Computed values

Within HSE, a (11-20) slab of hexagonal Ag2PdSn (#187) (film thickness 7.5 Å) is found to have a work function of 4.4 eV.
Within GGA-PBEsol, a neutral N vacancy (site 5 of 8) in Y3In3Ga2N8 (Pm) (32-atom cell, from the pure elements) is found to have a formation enthalpy of 1.7 eV.
Within WC, the neutral niobium vacancy in tetragonal NbMoO4 (#119) (supercell size: 30 atoms, reference: pure elements) (remark: doubtful: it includes the strain energy of another functional's geometry) is found to have a formation enthalpy of 4.6 eV.
Within r²SCAN, Tl3Cd2I7 (Pbam) (remark: doubtful: it includes the strain energy of another functional's geometry) is found to have a formation energy of -0.9 eV atom⁻¹.
A (100) slab of monoclinic ScCuSSe (#12) (film thickness 18.6 Å) was studied in HISS, where its CBM depth below vacuum equals 3.4 eV.
Within r²SCAN, a tantalum substitutional on indium in wurtzite InAs (#186) (doped with 6.25% tantalum) is found to have a cell parameter a of 4.305 Å, a unit-cell edge length c of 7.079 Å, an average distance from the dopant site to its 4 nearest neighbors of 2.543 Å and a volumetric strain based on volume per atom of -0.299 %.
Within r2SCAN+SOC, a (11-20) slab of rhombohedral Zr2ZnN (#166) (film thickness 6.5 Å) is found to have a N(E) within ~0.2 eV of EF of 0.663 states/eV per atom.
Within HSE, hexagonal Fe6SiGe2 (#189) is found to have a N(E) within ~0.2 eV of EF of 0.334 states/eV per atom, a spin polarization around the Fermi energy of -18.48 % and a maximum atom-resolved spin moment of 2.895 μB.
orthorhombic CuGaO2 (#63) was studied in GGA-PBEsol, where its mean atomic volume equals 11 Å³/atom. Measurements on CuGaO2 (R-3m) find a volume of 11.32 Å³/atom (diffraction).
tetragonal Ca4AlSn3 (#140) was studied in LDA, where its N(E) within ~0.4 eV of EF equals 0.293 states/eV per atom.
cubic MgGa3 (#221) was studied in GGA-PBEsol, where its mean atomic volume equals 18 Å³/atom.
Within SOGGA, a (100) slab of tetragonal YBiV2O8 (#119) (film thickness 10.8 Å) is found to have a CBM depth below vacuum of 4.3 eV.
A (010) slab of orthorhombic Al2BAs3 (#44) (film thickness 11.4 Å) was studied in r²SCAN, where its valence band maximum below the vacuum level equals 4.8 eV.
Within HSE, a (100) slab of tetragonal ordered HgS0.4Te0.6 (#119) (film thickness 6.7 Å) (remark: doubtful: the cell's symmetry or starting geometry may have kept it from a lower structure) is found to have a valence band maximum below the vacuum level of 5.3 eV.
A (001) slab of orthorhombic Si3C (#63) (film thickness 10.0 Å) was studied in r²SCAN, where its surface energy γ equals 1.6 J/m^2.
Within r²SCAN, a (100) slab of orthorhombic CdZn2S3 (#44) (film thickness 5.8 Å) is found to have a surface energy γ of 0.5 J/m^2.
Within BLYP, orthorhombic MgLaCd (#63) (remark: doubtful: it includes the strain energy of another functional's geometry) is found to have a formation energy of -0.2 eV atom⁻¹.
The (100) surface of ScPd2Cu (I4/mmm) (8.0 Å film) was studied in MACE-MPA-0 (machine-learned potential), where its surface energy γ equals 1.4 J/m^2.
Within PBEsol+D3(BJ), the (11-20) surface of BaSrTe2 (R3m) (11.7 Å film) is found to have a CBM depth below vacuum of 1.9 eV.
Within DD-r2SCANH, an indium substitutional on zinc (site 1 of 2) in orthorhombic ZnTe (#59) (1-in-12 replacement) is found to have a calculated width of the largest electronic gap close to EF of 1.347 eV and a calculated energy gap between occupied and unoccupied states of 0.000 eV. In experiments on undoped ZnTe (F-43m), the band gap is 2.26 eV (bulk).
Within vdW-DF3-opt1, a (001) slab of cubic AuZn (#198) (film thickness 7.5 Å) (remark: doubtful) is found to have a N(E) within ~0.2 eV of EF of 0.276 states/eV per atom.
A lead substitutional on aluminum (site 1 of 2) in D022 TaAl3 (#139) (1-in-27 replacement) was studied in GGA-PBEsol, where its N(E) within ~0.4 eV of EF equals 0.231 states/eV per atom.
An atomically thin sheet of monoclinic In4Ga2Te3Se3 (#8) (number of layers: 2) was studied in rVV10 (remark: doubtful), where its valence band maximum below the vacuum level equals 5.1 eV.
A neutral N interstitial in CoAl5 (P3m1) (48-atom cell) was studied in PBEsol+DMFT, where its largest screened d-shell local moment in the paramagnetic phase equals 0.371 μB and its maximum short-time (τ = 0) d-shell moment equals 1.382 μB.
Within HSE06+D3, an atomically thin sheet of monoclinic AlPS4 (#12) (number of layers: 2) is found to have a calculated minimum direct band gap of 3.368 eV.
A neutral S vacancy (site 3 of 3) in W3MoS3Te5 (P1) (24-atom cell) was studied in LAK, where its calculated width of the largest electronic gap close to EF equals 0.248 eV and its calculated energy gap between occupied and unoccupied states equals 0.248 eV.
Neutral hydrogen in an interstitial position in orthorhombic In7P3As4 (#44) (supercell size: 28 atoms, reference: pure elements) was studied in r2SCAN+rVV10 (remark: doubtful), where its formation enthalpy equals 1.7 eV.
A (110) slab of tetragonal MgV2Ir3 (#123) (film thickness 9.9 Å) was studied in r2SCAN+SOC (remark: doubtful: it includes the strain energy of another functional's geometry), where its surface energy γ equals 2.5 J/m^2.
Within vdW-DF2, tetragonal VRuGa (#107) (remark: doubtful: it includes the strain energy of another functional's geometry) is found to have a formation energy of -0.1 eV atom⁻¹.
Within r²SCAN, YRhPt (Imma) is found to have a cell parameter a of 5.341 Å, a b-axis length of 5.360 Å and a unit-cell edge length c of 7.581 Å.
A (100) slab of tetragonal CaNbIr2Al (#119) (film thickness 8.3 Å) was studied in LDA, where its N(E) within ~0.2 eV of EF equals 0.800 states/eV per atom.
Within GGA-PBEsol, Zr2TiIr2RhIn3 (Amm2) is found to have a formation energy referenced to the P-62m phases of Zr3Ir2RhIn3 and Ti3Ir2RhIn3 of 12.89 meV/atom.